Relaxed structures from a DFT study of Rh on Pb's site in PbS (Fm-3m)

They can include metastable forms and reference structures, such as a clean host or a free molecule. Learned potentials proposed many of the starting structures, and made any amorphous part.

A periodic cell (Pb26RhS27, charge +1), relaxed in r2SCAN+rVV10:
54
Lattice="8.9129 0 -8.9129 0 8.9129 -8.9129 8.9129 8.9129 0" pbc="T T T"
S 8.945 8.913 -15.337
Pb 5.971 8.911 -14.88
Pb 11.889 14.855 -14.855
S 14.88 14.872 -14.899
S 11.902 11.875 -14.847
Pb 5.951 5.944 -11.878
S 8.889 5.982 -11.866
Pb 2.957 8.912 -11.863
S 5.942 8.905 -11.886
Pb 8.928 8.92 -11.91
Pb 5.946 11.881 -11.883
Pb 11.885 11.897 -11.887
S 14.846 11.864 -11.903
S 11.846 14.874 -11.865
Pb 8.907 2.951 -11.843
S 11.822 8.912 -11.838
S 8.899 11.837 -11.837
Pb 8.916 14.886 -11.836
S 8.921 2.459 -8.911
Pb 11.843 2.946 -8.908
Pb 5.989 2.951 -8.927
S 5.97 5.981 -8.943
Pb 8.923 5.985 -8.904
S 11.835 5.98 -8.903
S 2.504 8.913 -8.892
Pb 5.924 8.921 -8.904
S 8.918 8.92 -8.918
Pb 11.913 8.917 -8.925
S 15.326 8.911 -8.948
S 5.993 11.837 -8.933
S 11.848 11.837 -8.899
Pb 8.912 11.874 -8.918
Pb 5.998 14.884 -8.917
Pb 11.85 14.884 -8.912
S 8.907 15.347 -8.93
Rh 8.915 17.818 -8.92
S 5.98 2.946 -5.98
Pb 8.927 2.949 -5.991
S 8.93 5.978 -5.999
Pb 2.959 8.919 -5.962
S 6.001 8.911 -6.004
S 11.881 8.912 -5.958
S 8.933 11.835 -5.981
Pb 8.923 14.883 -5.983
Pb 5.959 5.934 -5.948
S 2.978 5.959 -5.944
Pb 8.906 8.916 -5.906
Pb 5.946 11.896 -5.949
Pb 11.884 11.882 -5.947
Pb 2.971 5.934 -2.962
S 5.923 5.95 -2.997
Pb 5.961 8.916 -2.957
S 2.939 2.948 -2.94
S 8.884 8.912 -2.514

A periodic cell (Pb26RhS27, charge +3), relaxed in r2SCAN+rVV10:
54
Lattice="8.9129 0 -8.9129 0 8.9129 -8.9129 8.9129 8.9129 0" pbc="T T T"
S 8.946 8.911 -15.344
Pb 8.932 5.99 -14.879
S 14.906 14.845 -14.92
S 11.904 11.916 -14.842
Pb 11.897 14.869 -14.848
Pb 5.955 5.956 -11.875
S 5.953 8.894 -11.878
Pb 8.934 8.926 -11.91
S 8.889 11.868 -11.856
Pb 11.88 11.873 -11.901
S 14.851 11.873 -11.896
S 8.882 5.936 -11.847
S 11.821 8.913 -11.829
S 11.825 14.848 -11.84
S 5.99 5.934 -8.95
S 8.908 2.453 -8.927
Pb 2.953 5.991 -8.901
Pb 8.927 6.011 -8.904
S 11.852 5.958 -8.897
Pb 14.912 6.003 -8.91
S 2.498 8.912 -8.895
Pb 5.926 8.925 -8.896
S 8.918 8.915 -8.919
Pb 11.906 8.911 -8.932
S 15.334 8.908 -8.947
Pb 8.906 11.825 -8.924
Pb 14.882 11.833 -8.927
S 5.976 11.868 -8.944
S 11.841 11.889 -8.885
S 8.925 15.374 -8.913
Pb 8.904 2.907 -6.001
S 6 2.982 -5.993
S 8.936 5.955 -5.982
Pb 2.964 8.9 -5.959
S 6.007 8.913 -6.006
S 11.874 8.936 -5.961
Pb 14.869 8.913 -5.959
Pb 5.932 11.869 -5.953
S 8.948 11.889 -5.987
Pb 11.876 11.874 -5.957
S 2.978 5.947 -5.942
Pb 5.945 5.956 -5.928
Pb 8.896 8.909 -5.911
Pb 2.965 0.003 -2.965
Pb 5.933 2.964 -2.984
S 5.925 5.907 -2.997
Pb 2.991 5.953 -2.974
Pb 5.955 8.918 -2.964
Pb 8.906 11.835 -2.952
S 2.928 2.978 -2.92
Pb 8.923 6.004 -2.919
S 8.887 8.91 -2.503
Rh 0.001 0.004 -0.005
Pb 2.921 2.909 -0.017

A periodic cell (Pb26RhS27, charge +3, atomic moments summing to 1.5 μB), relaxed in r2SCAN+rVV10 with forces of up to 0.12 eV/Å left:
54
Lattice="8.9129 0 -8.9129 0 8.9129 -8.9129 8.9129 8.9129 0" pbc="T T T"
Pb 14.902 14.893 -17.814
S 8.917 8.919 -15.351
Pb 11.851 8.924 -14.894
Pb 14.836 11.903 -14.857
Pb 11.887 14.838 -14.859
S 14.881 14.875 -14.901
Pb 17.818 14.888 -14.89
Pb 14.858 17.823 -14.86
S 11.896 11.879 -14.847
Pb 5.953 5.932 -11.88
S 8.889 5.969 -11.86
S 5.954 8.904 -11.881
Pb 8.939 8.92 -11.892
S 11.862 8.915 -11.866
Pb 11.888 11.903 -11.906
S 14.853 11.855 -11.892
S 11.847 14.873 -11.866
Pb 11.887 17.821 -11.886
S 8.901 11.843 -11.849
Pb 8.932 14.892 -11.842
S 8.918 2.463 -8.914
Pb 5.977 2.942 -8.916
S 5.975 5.967 -8.945
Pb 8.928 5.967 -8.903
S 11.844 5.978 -8.901
S 2.489 8.919 -8.918
Pb 5.941 8.918 -8.894
S 8.916 8.914 -8.917
Pb 11.892 8.908 -8.938
S 15.344 8.909 -8.92
S 5.985 11.844 -8.932
Pb 8.907 11.86 -8.928
S 11.854 11.856 -8.897
Pb 11.856 14.888 -8.928
S 8.911 15.363 -8.923
S 5.987 2.949 -5.977
Pb 8.909 2.936 -5.99
S 8.933 5.98 -5.99
S 5.967 8.914 -5.973
S 11.875 8.915 -5.959
S 8.937 11.854 -5.979
Pb 11.879 11.889 -5.957
Pb 5.951 5.926 -5.934
S 2.973 5.972 -5.947
Pb 8.893 8.906 -5.935
Pb 5.95 2.983 -2.973
Pb 2.986 5.931 -2.968
S 5.931 5.949 -2.988
Pb 0.002 2.943 -2.94
S 2.945 2.95 -2.935
Pb 5.979 8.916 -2.937
S 8.914 8.909 -2.494
Pb 2.93 2.936 -0.009
Rh 8.915 8.912 -0.006

A periodic cell (Pb26RhS27, charge -1), relaxed in r2SCAN+rVV10:
54
Lattice="8.9129 0 -8.9129 0 8.9129 -8.9129 8.9129 8.9129 0" pbc="T T T"
S 11.812 11.855 -14.925
Pb 11.922 14.855 -14.877
S 14.8 14.868 -14.918
Pb 8.939 5.977 -14.848
Pb 8.928 11.851 -14.837
S 8.874 8.926 -14.678
S 11.922 14.75 -12.067
S 8.874 5.792 -11.985
S 12.024 8.889 -11.986
Pb 6.003 5.935 -11.909
S 6.029 8.905 -11.926
Pb 8.904 8.912 -11.899
S 8.87 11.821 -11.933
Pb 11.941 11.848 -11.926
S 14.816 11.879 -11.934
Pb 5.981 11.873 -11.838
Pb 9.032 14.897 -11.803
Pb 11.793 17.711 -11.807
Pb 8.954 2.881 -11.726
Rh 10.143 16.68 -9.376
S 5.797 5.968 -8.989
S 11.728 6.117 -9.045
S 14.704 8.959 -8.956
S 3.004 9.213 -8.965
S 5.851 11.939 -8.965
S 11.79 12.076 -9.003
S 8.679 14.903 -9.011
Pb 6.039 2.921 -8.88
Pb 11.848 3.078 -8.909
S 8.844 3.172 -8.943
Pb 8.924 5.978 -8.9
Pb 14.826 6.061 -8.908
Pb 11.876 8.947 -8.917
Pb 5.938 8.966 -8.91
Pb 8.908 11.935 -8.868
Pb 3.096 5.857 -8.838
S 8.829 9.039 -8.651
Pb 5.96 0.021 -5.976
S 5.88 2.984 -5.997
S 2.912 5.884 -6.006
S 8.84 5.961 -6.017
Pb 2.914 8.901 -5.999
S 5.877 8.928 -5.984
S 11.84 8.89 -6.02
S 8.852 11.933 -5.983
Pb 2.982 2.937 -5.872
Pb 5.995 5.966 -5.879
Pb 8.888 8.935 -5.932
Pb 5.985 11.875 -5.921
S 2.916 2.96 -3.036
Pb 3.012 5.941 -2.997
S 5.903 5.929 -3.038
Pb 5.978 8.894 -2.915
S 9.026 8.775 -2.26

A periodic cell (Pb26RhS27, charge -1, atomic moments summing to 1.7 μB), relaxed in r2SCAN+rVV10:
54
Lattice="8.9129 0 -8.9129 0 8.9129 -8.9129 8.9129 8.9129 0" pbc="T T T"
Pb 11.857 11.869 -17.804
Pb 8.943 5.999 -14.854
Pb 6.01 8.927 -14.873
Pb 11.859 8.908 -14.862
Pb 8.944 11.848 -14.85
S 11.842 11.883 -14.903
Pb 11.911 14.85 -14.865
S 14.818 14.867 -14.883
S 8.899 8.925 -14.745
S 11.898 14.787 -11.96
Pb 5.995 5.941 -11.857
S 8.913 5.915 -11.915
S 5.947 8.899 -11.899
Pb 8.902 8.931 -11.908
S 11.907 8.867 -11.939
Pb 11.927 11.849 -11.864
S 8.898 11.886 -11.897
S 14.839 11.875 -11.906
Pb 8.953 2.955 -11.783
Pb 14.879 8.908 -11.833
Pb 5.985 11.882 -11.827
Pb 9.003 14.879 -11.839
Pb 11.872 17.755 -11.846
Rh 9.574 17.172 -9.598
S 11.866 5.904 -8.972
S 11.828 11.876 -8.961
Pb 6.021 2.953 -8.872
S 8.864 3.117 -8.919
S 5.92 5.939 -8.935
Pb 8.926 5.922 -8.875
Pb 2.981 5.962 -8.937
Pb 14.889 6.003 -8.895
S 2.861 8.907 -8.916
Pb 5.94 8.937 -8.894
Pb 11.907 8.923 -8.886
S 14.73 8.925 -8.919
S 5.875 11.904 -8.934
Pb 8.925 11.895 -8.854
S 8.877 14.982 -8.925
S 8.774 9.041 -8.8
S 5.896 2.989 -5.973
S 2.942 5.926 -6.02
S 8.877 5.942 -5.966
S 11.871 8.901 -5.973
Pb 2.988 2.954 -5.91
Pb 5.989 5.97 -5.914
S 5.892 8.927 -5.941
Pb 8.923 8.93 -5.933
Pb 5.986 11.875 -5.907
S 8.872 11.916 -5.947
S 2.95 2.91 -3.016
Pb 3.031 5.915 -2.966
S 5.96 5.928 -2.996
S 8.89 8.922 -2.874

A periodic cell (Pb26RhS27, charge -3), relaxed in r2SCAN+rVV10:
54
Lattice="8.9129 0 -8.9129 0 8.9129 -8.9129 8.9129 8.9129 0" pbc="T T T"
Pb 8.916 6.019 -14.878
Pb 11.814 8.892 -14.901
Pb 8.905 11.861 -14.868
S 11.87 11.887 -14.899
S 14.842 14.839 -14.829
S 8.884 8.941 -14.707
S 11.965 8.881 -11.963
S 12.004 14.736 -12.001
Pb 5.997 5.939 -11.876
S 8.945 5.862 -11.922
S 6.032 8.919 -11.885
Pb 8.912 8.921 -11.875
Pb 11.882 11.834 -11.883
Pb 5.968 11.872 -11.851
S 14.899 11.897 -11.873
Pb 8.946 2.916 -11.783
Pb 14.895 8.899 -11.813
S 8.956 11.834 -11.85
Pb 11.756 17.733 -11.764
Pb 9.012 14.993 -11.738
Rh 9.83 17.063 -9.834
S 11.851 11.826 -8.958
Pb 11.73 14.991 -9.023
Pb 5.954 2.947 -8.901
Pb 11.779 2.908 -8.947
S 8.856 3.115 -8.858
S 5.978 5.929 -8.889
S 11.927 5.857 -8.943
Pb 8.891 5.95 -8.895
Pb 14.877 6.017 -8.914
Pb 5.896 8.929 -8.919
Pb 11.871 8.915 -8.917
S 14.7 8.937 -8.884
S 5.895 11.92 -8.894
Pb 8.893 11.955 -8.883
S 8.857 14.988 -8.86
S 2.938 8.924 -8.843
S 8.753 9.069 -8.759
Pb 5.961 0.011 -5.962
S 2.965 5.915 -5.959
S 8.902 5.937 -5.973
Pb 11.873 5.934 -6.003
Pb 5.951 5.976 -5.954
S 11.885 8.909 -6.036
Pb 11.858 11.87 -5.967
S 5.919 2.996 -5.92
S 5.901 8.926 -5.901
Pb 8.918 8.937 -5.903
Pb 5.943 11.869 -5.943
S 8.89 11.928 -5.893
S 3.019 2.957 -3.021
Pb 2.989 5.932 -2.99
S 5.964 5.926 -2.953
S 8.842 8.924 -2.944

A periodic cell (Pb26RhS27, charge -2, atomic moments summing to 0.9 μB), relaxed in r2SCAN+rVV10 with forces of up to 0.16 eV/Å left:
54
Lattice="8.9129 0 -8.9129 0 8.9129 -8.9129 8.9129 8.9129 0" pbc="T T T"
Pb 8.953 6.006 -14.859
Pb 11.832 8.9 -14.868
Pb 8.947 11.843 -14.852
S 11.822 11.886 -14.914
S 14.811 14.848 -14.893
Pb 11.934 14.854 -14.893
S 8.867 8.924 -14.709
S 8.909 5.837 -11.963
S 11.943 8.861 -11.961
S 11.95 14.72 -12.044
Pb 6.03 5.936 -11.851
S 5.998 8.895 -11.915
Pb 8.912 8.903 -11.879
S 8.901 11.817 -11.901
Pb 11.941 11.814 -11.87
S 14.843 11.866 -11.928
Pb 8.967 2.913 -11.751
Pb 5.992 11.874 -11.828
Pb 9.032 14.896 -11.795
Pb 11.791 17.697 -11.794
Rh 9.914 17.034 -9.615
S 5.938 5.949 -8.952
S 11.862 5.913 -9.01
S 11.812 11.845 -8.995
S 5.866 11.931 -8.956
Pb 11.839 14.914 -8.963
S 8.8 14.989 -8.963
Pb 6.009 2.958 -8.87
Pb 11.869 2.989 -8.887
S 8.849 3.138 -8.918
Pb 8.929 5.959 -8.889
Pb 14.896 6.045 -8.903
Pb 11.888 8.917 -8.914
S 14.716 8.944 -8.924
S 3.002 9.041 -8.862
Pb 5.955 8.954 -8.906
Pb 8.93 11.921 -8.852
S 8.802 9.064 -8.735
Pb 5.979 0.015 -5.967
S 5.884 2.984 -5.975
S 2.916 5.923 -6.028
S 8.857 5.939 -6.003
S 11.859 8.902 -6.027
Pb 2.99 2.948 -5.916
Pb 5.981 5.975 -5.923
S 5.889 8.918 -5.933
Pb 8.934 8.93 -5.905
Pb 5.993 11.877 -5.91
S 8.856 11.919 -5.941
S 2.947 2.926 -3.031
Pb 3.023 5.926 -2.971
S 5.917 5.907 -3.016
Pb 5.992 8.89 -2.897
S 8.878 8.831 -2.788

A periodic cell (Pb26RhS27, atomic moments summing to 0.9 μB), relaxed in r2SCAN+rVV10:
54
Lattice="8.9129 0 -8.9129 0 8.9129 -8.9129 8.9129 8.9129 0" pbc="T T T"
S 8.922 8.904 -15.371
Pb 6.014 8.906 -14.875
Pb 8.959 11.841 -14.887
S 11.864 11.864 -14.891
S 14.84 14.856 -14.912
Pb 11.917 14.848 -14.836
Pb 5.985 5.942 -11.857
S 8.879 5.941 -11.922
S 5.914 8.898 -11.921
S 11.796 8.899 -11.885
S 8.879 11.845 -11.92
Pb 5.986 11.875 -11.855
S 14.824 11.858 -11.93
S 11.838 14.857 -11.914
Pb 8.948 2.942 -11.807
Pb 2.964 8.908 -11.819
Pb 8.956 8.911 -11.839
Pb 11.92 11.889 -11.85
Pb 8.948 14.872 -11.813
S 5.925 5.944 -8.961
S 15.35 8.895 -8.958
S 5.928 11.848 -8.959
Pb 6.038 2.938 -8.893
S 8.9 2.921 -8.947
Pb 8.95 5.817 -8.897
S 11.847 5.949 -8.948
Pb 2.966 5.964 -8.884
S 2.471 8.907 -8.925
Pb 6.03 8.909 -8.888
S 8.944 8.933 -8.906
Pb 11.878 8.904 -8.908
Pb 2.96 11.843 -8.882
S 11.847 11.867 -8.944
Pb 8.954 12.026 -8.894
Pb 6.032 14.875 -8.893
S 8.899 14.936 -8.949
Rh 8.913 17.786 -8.929
S 5.93 2.939 -5.999
S 2.947 5.937 -5.984
S 8.896 5.945 -5.996
Pb 0.043 5.969 -5.969
Pb 2.965 8.909 -5.97
S 5.969 8.898 -6.033
S 11.848 8.9 -5.997
S 8.9 11.866 -5.997
Pb 3.006 2.969 -5.921
Pb 5.993 5.929 -5.926
Pb 8.933 8.908 -5.946
Pb 5.992 11.886 -5.924
S 2.926 2.94 -3
S 5.909 5.934 -3.018
Pb 3.003 5.929 -2.941
Pb 6.027 8.907 -2.896
S 8.88 8.891 -2.504

A periodic cell (Pb26RhS27, atomic moments summing to 2.5 μB), relaxed in r2SCAN+rVV10 with forces of up to 0.12 eV/Å left:
54
Lattice="8.9129 0 -8.9129 0 8.9129 -8.9129 8.9129 8.9129 0" pbc="T T T"
Pb 6.02 8.917 -14.901
Pb 8.941 11.819 -14.887
S 11.862 11.894 -14.876
S 14.844 14.85 -14.898
S 8.923 8.89 -14.83
Pb 11.916 14.844 -14.839
Pb 5.966 5.933 -11.88
S 8.883 5.915 -11.929
Pb 11.896 5.943 -11.854
Pb 2.978 8.888 -11.857
S 5.906 8.902 -11.905
Pb 8.935 8.899 -11.94
S 11.85 8.882 -11.879
Pb 11.908 11.848 -11.872
Pb 5.959 11.878 -11.87
S 8.871 11.902 -11.912
S 14.825 11.883 -11.919
Pb 8.942 14.827 -11.89
S 11.853 14.81 -11.904
Rh 9.334 17.53 -9.339
S 8.908 3.048 -8.953
S 8.925 15.202 -8.963
Pb 6.029 2.919 -8.89
Pb 3.01 5.925 -8.893
S 5.923 5.914 -8.948
Pb 8.966 5.877 -8.919
S 11.884 5.906 -8.928
S 2.776 8.875 -8.875
Pb 5.972 8.922 -8.916
Pb 11.96 8.902 -8.902
S 14.83 8.896 -8.946
Pb 2.976 11.843 -8.891
S 5.909 11.885 -8.948
Pb 8.937 11.855 -8.874
S 11.85 11.891 -8.919
Pb 6.026 14.906 -8.904
S 8.839 9.041 -8.832
S 5.923 2.978 -5.983
S 2.955 5.941 -5.964
S 8.897 5.925 -5.967
Pb 0.026 5.974 -5.968
S 5.926 8.912 -5.96
Pb 8.949 8.918 -5.954
S 8.888 11.889 -5.965
Pb 3.004 2.962 -5.91
Pb 5.974 5.942 -5.93
Pb 2.981 8.894 -5.936
S 11.865 8.915 -5.934
Pb 5.971 11.877 -5.923
S 2.919 2.947 -2.964
S 5.908 5.928 -3.007
Pb 0.017 2.933 -2.924
Pb 5.962 8.895 -2.945
S 8.853 8.886 -2.775

A periodic cell (Pb26RhS27, charge +2, atomic moments summing to 0.8 μB), relaxed in r2SCAN+rVV10 with forces of up to 0.10 eV/Å left:
54
Lattice="8.9129 0 -8.9129 0 8.9129 -8.9129 8.9129 8.9129 0" pbc="T T T"
S 8.94 8.921 -15.357
S 14.893 14.873 -14.92
S 11.907 11.901 -14.842
Pb 11.9 14.865 -14.848
Pb 8.91 2.943 -11.85
Pb 5.956 5.957 -11.879
S 8.882 5.972 -11.869
S 5.947 8.908 -11.887
Pb 8.929 8.92 -11.927
Pb 14.877 8.925 -11.867
Pb 11.882 11.893 -11.892
S 14.849 11.878 -11.9
S 11.83 14.87 -11.856
S 11.816 8.919 -11.831
S 8.893 11.864 -11.847
Pb 8.923 14.914 -11.82
S 5.969 5.972 -8.957
S 8.916 2.454 -8.919
Pb 5.985 2.942 -8.922
Pb 2.939 5.99 -8.903
Pb 8.929 5.968 -8.902
S 11.844 5.976 -8.904
S 2.489 8.921 -8.895
Pb 5.906 8.92 -8.905
S 8.919 8.919 -8.918
Pb 11.936 8.917 -8.93
S 15.342 8.927 -8.949
S 5.988 11.864 -8.945
Pb 8.912 11.861 -8.92
S 11.853 11.869 -8.891
Pb 6.015 14.913 -8.912
S 8.914 15.386 -8.925
Pb 5.966 0.014 -5.962
Pb 8.909 2.929 -6.004
Pb 2.974 2.978 -5.952
S 5.994 2.971 -5.99
Pb 0.021 5.992 -5.982
S 8.933 5.976 -5.994
Pb 2.953 8.916 -5.965
S 6.007 8.918 -6.016
S 11.877 8.933 -5.963
Pb 5.941 11.895 -5.952
S 8.947 11.867 -5.979
Pb 5.952 5.942 -5.935
S 2.976 5.963 -5.945
Pb 8.907 8.915 -5.886
Pb 2.965 0.013 -2.958
Pb 5.937 2.977 -2.985
Pb 2.986 5.948 -2.97
S 5.916 5.938 -3.005
S 2.932 2.973 -2.931
S 8.889 8.926 -2.506
Pb 2.919 2.929 -0.011
Rh 8.916 8.915 -0.011

A periodic cell (Pb26RhS27, atomic moments summing to 0.9 μB), relaxed in r2SCAN+rVV10:
54
Lattice="8.9129 0 -8.9129 0 8.9129 -8.9129 8.9129 8.9129 0" pbc="T T T"
Pb 11.888 11.863 -17.785
Rh 8.913 8.91 -17.745
S 8.914 8.914 -15.052
Pb 8.979 11.863 -14.865
S 11.858 11.881 -14.918
S 14.838 14.863 -14.948
Pb 6.035 8.923 -14.849
Pb 11.945 14.877 -14.818
Pb 8.948 8.926 -12.003
S 14.803 11.862 -11.952
S 8.864 5.943 -11.945
Pb 6.002 5.959 -11.853
S 5.872 8.907 -11.946
S 11.819 8.905 -11.936
Pb 6.002 11.889 -11.856
S 8.863 11.869 -11.949
Pb 11.928 11.892 -11.855
S 11.817 14.861 -11.931
Pb 2.939 8.924 -11.809
Pb 8.959 14.921 -11.811
S 8.898 2.445 -8.969
S 5.932 5.962 -8.985
S 11.826 5.977 -8.97
S 8.94 8.934 -9.011
S 15.322 8.91 -8.978
S 5.929 11.831 -8.984
S 11.829 11.848 -8.965
S 8.898 15.364 -8.975
Pb 6.09 2.951 -8.888
Pb 2.984 5.996 -8.872
Pb 8.989 6.03 -8.89
S 2.473 8.917 -8.926
Pb 6.025 8.928 -8.907
Pb 11.971 8.929 -8.893
Pb 8.987 11.889 -8.883
Pb 6.085 14.907 -8.889
S 8.892 5.953 -6.057
S 8.893 11.869 -6.052
S 5.927 2.947 -6.034
S 2.941 5.947 -6.01
S 5.938 8.906 -6.035
S 11.859 8.914 -6.024
Pb 3.03 2.975 -5.905
Pb 0.065 5.997 -5.944
Pb 6.009 5.955 -5.92
Pb 3.008 8.926 -5.945
Pb 8.96 8.927 -5.882
Pb 6.008 11.897 -5.915
S 8.867 8.912 -3.051
S 2.906 2.946 -3.017
S 5.89 5.946 -3.042
Pb 0.046 2.925 -2.887
Pb 3.017 5.959 -2.942
Pb 6.016 8.923 -2.933

A periodic cell (Pb26RhS27, charge -2, atomic moments summing to 0.9 μB), relaxed in r2SCAN+rVV10 with forces of up to 0.16 eV/Å left:
54
Lattice="8.9129 0 -8.9129 0 8.9129 -8.9129 8.9129 8.9129 0" pbc="T T T"
Pb 11.797 8.907 -14.856
Pb 8.891 11.79 -14.924
S 11.897 11.912 -14.848
S 14.873 14.841 -14.808
S 8.9 8.905 -14.679
Pb 11.86 6 -11.914
S 6.021 8.938 -11.867
Pb 8.889 8.922 -11.879
S 11.962 8.969 -11.921
Pb 11.87 11.9 -11.927
S 14.902 11.932 -11.862
S 8.977 11.989 -11.888
S 11.933 14.899 -11.859
Pb 14.812 14.882 -11.899
S 8.969 6.004 -11.807
Pb 14.877 8.933 -11.83
Pb 14.86 11.788 -8.953
Pb 11.788 14.828 -8.951
S 8.885 2.769 -8.924
S 5.97 5.898 -8.873
Pb 8.868 5.888 -8.922
S 11.902 5.987 -8.897
Pb 14.84 5.969 -8.942
Pb 5.965 8.881 -8.924
Pb 11.894 8.901 -8.914
S 14.751 8.88 -8.879
S 6.013 11.878 -8.882
Pb 8.894 11.868 -8.934
S 11.942 11.919 -8.919
S 3.065 8.79 -8.785
S 8.923 14.682 -8.845
S 8.838 8.738 -8.703
Pb 5.906 5.946 -5.982
Pb 11.825 5.946 -5.993
S 11.906 8.933 -6
Pb 14.855 8.891 -5.997
Pb 5.904 11.846 -5.998
Pb 11.856 11.873 -6.018
Pb 8.865 14.871 -6.009
S 5.962 2.981 -5.908
S 2.993 5.949 -5.914
S 8.933 5.914 -5.852
S 5.932 8.907 -5.892
Pb 8.907 8.887 -5.895
S 8.931 11.9 -5.929
Pb 5.976 2.974 -3
S 3.091 3.095 -3.048
Pb 2.854 0.116 -2.882
S 6.003 5.955 -2.932
Pb 8.9 5.994 -2.917
Pb 8.914 11.857 -2.949
S 8.878 9.013 -2.771
Rh 1.049 0.678 -0.678
Pb 2.858 2.873 -0.124

A periodic cell (Pb26RhS27, charge -3), relaxed in r2SCAN+rVV10 with forces of up to 0.14 eV/Å left:
54
Lattice="8.9129 0 -8.9129 0 8.9129 -8.9129 8.9129 8.9129 0" pbc="T T T"
Pb 14.863 17.757 -14.874
Pb 8.893 11.745 -14.838
S 11.942 11.853 -14.823
S 14.879 14.796 -14.783
S 8.934 8.814 -14.703
Pb 11.858 5.952 -11.895
Pb 8.903 8.883 -11.867
S 11.972 8.899 -11.912
Pb 5.963 11.849 -11.909
S 8.999 11.901 -11.873
Pb 11.859 11.86 -11.911
Pb 14.817 14.844 -11.877
S 11.951 14.852 -11.851
S 8.986 5.991 -11.771
S 6 8.893 -11.843
Pb 14.904 8.894 -11.809
S 14.868 11.885 -11.837
Pb 8.901 14.824 -11.816
Pb 14.908 11.74 -8.953
Pb 8.885 5.898 -8.915
S 11.916 5.955 -8.881
Pb 5.903 8.852 -8.924
Pb 11.896 8.864 -8.887
S 5.997 11.841 -8.858
Pb 8.878 11.834 -8.919
S 11.966 11.908 -8.879
Pb 11.773 14.82 -8.943
S 5.958 5.873 -8.838
S 2.983 8.843 -8.83
S 14.779 8.823 -8.843
S 8.921 14.721 -8.808
S 8.869 3.015 -8.693
S 8.855 8.787 -8.741
Pb 5.923 5.893 -5.971
Pb 11.815 5.891 -5.979
Pb 2.906 8.863 -5.963
S 11.927 8.868 -5.952
Pb 5.902 11.8 -5.995
S 8.974 11.814 -6.048
Pb 11.851 11.828 -6.011
Pb 8.876 14.805 -5.995
S 5.981 2.929 -5.894
S 3.013 5.908 -5.911
Pb 8.922 8.849 -5.915
S 5.945 8.851 -5.865
S 8.942 5.86 -5.825
S 3.152 3.055 -3.037
Pb 8.864 11.82 -2.971
S 6.002 5.926 -2.901
S 8.897 8.774 -2.916
Pb 2.782 0.122 -2.772
Rh 0.512 1.139 -1.022
Pb 2.755 2.774 -0.154
Pb 5.932 5.912 -0.021

A periodic cell (Pb26RhS27, charge -3), relaxed in r2SCAN+rVV10 with forces of up to 0.19 eV/Å left:
54
Lattice="8.9129 0 -8.9129 0 8.9129 -8.9129 8.9129 8.9129 0" pbc="T T T"
Pb 15.297 15.387 -17.574
S 8.941 8.863 -14.985
Pb 8.923 11.769 -14.91
S 11.802 11.869 -14.904
Pb 11.909 14.854 -14.861
S 14.746 14.835 -14.797
S 8.915 5.882 -12.014
Pb 8.905 8.853 -11.953
S 11.896 8.871 -11.979
S 8.908 11.85 -11.98
S 14.851 11.905 -11.935
Pb 8.986 14.832 -11.859
S 11.882 14.795 -11.942
Pb 6.014 5.946 -11.812
Pb 2.985 8.891 -11.829
S 5.934 8.92 -11.78
Pb 11.959 11.832 -11.815
Pb 6.002 11.912 -11.762
S 14.588 9.085 -9.198
S 8.94 8.67 -9.118
S 9.048 14.622 -9.058
S 8.851 2.438 -8.952
S 3.044 8.862 -8.987
S 11.796 11.832 -8.961
Pb 8.969 5.828 -8.935
S 5.929 5.924 -8.937
S 11.827 5.873 -8.949
Pb 3.037 5.968 -8.884
Pb 5.922 8.934 -8.909
Pb 11.807 8.876 -8.902
Pb 2.998 11.826 -8.87
Pb 8.927 11.849 -8.897
S 5.857 11.893 -8.922
Pb 6.095 2.893 -8.777
Rh 16.631 9.132 -8.091
S 8.833 5.873 -6.066
Pb 6 0.049 -5.991
S 2.886 5.897 -5.979
Pb 0.046 6.003 -5.959
Pb 2.938 8.911 -6.018
Pb 8.912 8.899 -5.955
S 11.759 8.881 -6.001
S 8.834 11.866 -6.01
Pb 2.958 2.961 -5.902
S 5.817 3.055 -5.894
Pb 5.978 5.978 -5.891
S 5.83 8.946 -5.933
Pb 5.977 11.905 -5.938
S 8.945 8.862 -3.16
S 2.958 2.941 -3.022
S 5.953 5.939 -2.997
Pb 6.02 8.927 -3.036
Pb 3.08 5.946 -2.883
Pb 0.036 2.827 -2.823
